Computed values

According to PBE0@PBE, HfSnO4 (space group Cmmm) (at 2.5 GPa) has a calculated smallest direct gap of 5.021 eV. At the DFT (LDA) level, B1 TaC shows a density of states within about 0.2 eV of the Fermi level of 0.312 states/eV per atom, a mean Fermi velocity of 9.668 10⁵ m/s, a Drude plasma energy (mean over directions) of 8.219 eV and a resistivity times mean free path, ρλ (mean over directions) of 6.978 10⁻¹⁶ Ω m². Measurements on TaC (Fm-3m) find a plasma energy of 7.9 eV (fit to optical phase data). According to PBE0@PBE, MgGeN2 (space group R3m) (+0.8% biaxial strain in the (0001) plane) has a calculated smallest direct gap of 2.043 eV. In experiments on MgGeN2 (Pna21), the band gap is 4.28 eV (film, optical transmittance). According to DFT-PBE, ordered GaP0.25Sb0.75 (space group Cm) (remark: doubtful: it includes the strain energy of another functional's geometry) has an energy of formation of -0.16 eV per atom.